First-principles data

r²SCAN predicts that CaLaPt10Sb2 (space group R-3) has a Ca-3d N(EF) per eV per Ca atom of 0.18, a La-5d N(EF) per eV per La atom of 0.18, a La-4f N(EF) per eV per La atom of 0.059, a Pt-5d N(EF) per eV per Pt atom of 0.67, a Sb-5s N(EF) per eV per Sb atom of 0.065 and a Sb-5p N(EF) per eV per Sb atom of 0.44.

r2SCAN+rVV10 shifted to the HSE06 gap predicts that UTlK2Se4 (space group P2/m, monoclinic) has a refractive index at 589 nm for light polarized almost perpendicular to the bc plane of 2.54, a refractive index at 589 nm for light polarized along b of 3.02 and a n (λ = 589 nm, E at 8° to c) of 3.29.

r²SCAN predicts that CaB2S4 (space group Cc, monoclinic) has an electron effective mass at 9° from [10−1] of 0.73 m_0, an electron effective mass at 13° from [101] of 1.6 m_0 and an electron effective mass along b of 2.2 m_0.

r²SCAN gives Y3AuZn (space group Cmcm) a Bader volume averaged over Y sites of 20.6 Å³, a Bader volume averaged over Au sites of 34.5 Å³ and a Bader volume averaged over Zn sites of 27.4 Å³.

r²SCAN gives U2Pd2In (space group P4/mbm) a magnitude of CQ(In) of 84.0 MHz and a highest-frequency In NQR line of 14.0 MHz.

r²SCAN predicts that GaTa3C (space group Cmcm, orthorhombic) has an elastic modulus c11 of 328 GPa, an elastic modulus c12 of 224 GPa, an elastic modulus c13 of 177 GPa, an elastic modulus c22 of 289 GPa, an elastic modulus c23 of 144 GPa and an elastic modulus c33 of 419 GPa.

r²SCAN predicts that Zn7PtLa2 (space group P-4m2, tetragonal) has a product of resistivity and electron mean free path along the least favourable axis of 25.5 ×10⁻¹⁶ Ω m².

r²SCAN predicts that Be3(PO4)2 (space group C2/c) has a K/μ of 1.53, a longitudinal sound velocity vL of 8.59 km/s, a vt of 5.08 km/s, a mean sound speed of 5.62 km/s, a Debye temperature θD of 786 K and an amorphous limit of the lattice thermal conductivity of 2.3 W/(m·K).

r2SCAN+rVV10 gives Sr2Ge2Sb (space group P4/mbm, tetragonal) an unscreened Drude plasma frequency ħω_p of 3.53 eV, a minimum principal-axis bare plasma energy ħω_p,min of 3.39 eV, a lowest plasmon energy of 13.40 eV, a −ε′/ε″ (633 nm) of 0.19, a fraction of incident sunlight absorbed by an opaque specimen of 46 % and a luminous transmittance of a 10 nm thick film of 24 %.

r²SCAN gives CaAu4Ga2 (space group I4/mmm) a L* value of 89, a CIE 1976 a* coordinate of -2, a CIELAB b* (+ yellow, − blue) of 6 and a metric chroma C*ab of 6.

r2SCAN+U+rVV10 gives MnF5 (space group Pnma, orthorhombic) a mean Mn spin magnetic moment including the spin polarization it induces of 2 μB.

r²SCAN predicts that Ga5AgCo4 (space group P4/mmm, tetragonal) has a main component Vzz of the EFG tensor at Ag of 3.26 ×10²¹ V/m² and an EFG asymmetry parameter η at the Ag site of 0.00.

r2SCAN+rVV10 gives C14H10N6 (space group P-1, triclinic) a mean atomic volume of 9.8 Å^3/atom.

r2SCAN+rVV10 predicts that AmCsS2 (space group R-3m, rhombohedral) has a magnitude of CQ(S) of 1.69 MHz and a highest-frequency S NQR line of 0.846 MHz.

r²SCAN gives VGdO4 (space group I4_1/a, tetragonal) a rate of change of the band gap with pressure of 4.9 meV/GPa, a calculated slope of Eg versus the natural logarithm of volume of -0.73 eV, a calculated logarithmic volume derivative of the minimum direct bandgap of -0.73 eV, a relative change in magnetic moment per unit volumetric strain, (dM/M)/(dV/V) of 0.02 and a bulk modulus of elasticity of 151 GPa. Experiment gives VGdO4 (I41/amd) a bulk modulus of 114.6 GPa (powder, ultrasonic measurements).

r2SCAN+rVV10 shifted to the HSE06 gap predicts that PuI2Br (space group Immm, orthorhombic) has a long-wavelength index of refraction of 1.97, an electronic part of the relative permittivity (εel) of 3.90, a refractive index at a wavelength of 589 nm of 2.04, a long-wavelength birefringence of 0.121, a birefringence value (Δn) at λ = 589 nm of 0.154 and a direct absorption onset at α = 1 μm⁻¹ of 3.19 eV.

r²SCAN predicts that Pb2OBrF (space group Cmme, orthorhombic) has a mean atomic volume of 22.1 Å^3/atom.

HSE06 gives elpasolite AgCs2SbCl6 a calculated bandgap of 2.15 eV.

HSE06 predicts that AlTlS2 (space group C2/c, monoclinic) has a calculated bandgap of 2.52 eV.

r2SCAN+rVV10 shifted to the HSE06 gap predicts that NdCaKCl6 (space group P-31c, trigonal) has a long-wavelength index of refraction of 1.65, an electronic part of the relative permittivity (εel) of 2.71, a refractive index at a wavelength of 589 nm of 1.67, a long-wavelength birefringence of 0.022, a birefringence value (Δn) at λ = 589 nm of 0.024 and an Abbe number Vd of 42.

r²SCAN gives SnCuNi14 (space group Amm2, orthorhombic) a closest Ni–Ni contact distance of 2.43 Å, a minimum nickel–copper bond distance d_min of 2.49 Å and a minimum nickel–tin bond distance d_min of 2.50 Å.

r²SCAN predicts that HfP4S12 (space group I4_1/a, tetragonal) has a rate of change of the band gap with pressure of 0.0 meV/GPa, a calculated slope of Eg versus the natural logarithm of volume of 0.00 eV, a calculated logarithmic volume derivative of the minimum direct bandgap of -0.46 eV and a bulk modulus of elasticity of 23.7 GPa.

r2SCAN+U+rVV10 predicts that CoCu2AgF8 (space group C2, monoclinic) has a heat of formation of -1.78 eV atom⁻¹.

r2SCAN+rVV10 gives K2SHI (space group P2_1/m, monoclinic) a distance to the convex hull of 5 meV per atom, an atomization energy per atom of 2.97 eV atom⁻¹, a density of 2.59 g/cm3 and a formation energy per atom including spin-orbit coupling of -1.218 eV atom⁻¹.

r²SCAN predicts that YSc3Ru2 (space group P4/mmm) has a L* value of 73, a CIE 1976 a* coordinate of 0.00, a CIELAB b* (+ yellow, − blue) of 1 and a metric chroma C*ab of 1.

r2SCAN+rVV10 predicts that C15H13Cl2N3O5 (space group Cc) has a distance to the convex hull of 345 meV per atom, an atomization energy per atom of 4.91 eV atom⁻¹ and a density of 1.68 g/cm3.

r2SCAN with spin–orbit coupling predicts that La2Ni15Ag2 (space group R-3m) has a magnetic anisotropy energy density of 0.75 MJ/m³, a magnetocrystalline anisotropy (MCA) of 0.080 meV per magnetic atom, an anisotropy field of 6.2 T, a κ (magnetic hardness) of 3.19, an upper bound on (BH)_max of 19 kJ/m³ and a magnetization due to electron spin of 0.31 T.

r²SCAN predicts that Pd4Ag4Au5 (space group I4/m) has a DOS(EF) of 0.29 per eV per atom.

r²SCAN predicts that TmRhSn (space group P-62m) has an occupation n_5d per Tm atom of 2.1, a band center ε_5d − EF of occupied Tm states of -2.48 eV, an occupation n_4d per Rh atom of 8.4, a band center ε_4d − EF of occupied Rh states of -2.33 eV, an occupation n_5s per Sn atom of 1.3 and a band center ε_5s − EF of occupied Sn states of -7.88 eV.

r²SCAN predicts that Ga2Ir4La3 (space group C2/m, monoclinic) has a DOS(EF) of 0.58 per eV per atom.

r2SCAN+U gives FeNi2BiO6 (space group R3, rhombohedral) a heat of formation of -1.27 eV atom⁻¹.

r²SCAN gives SnRh2La2 (space group C2/c, monoclinic) a wavelength of the reflectance dip of 460 nm and a R_min at the reflectivity dip of 48 %.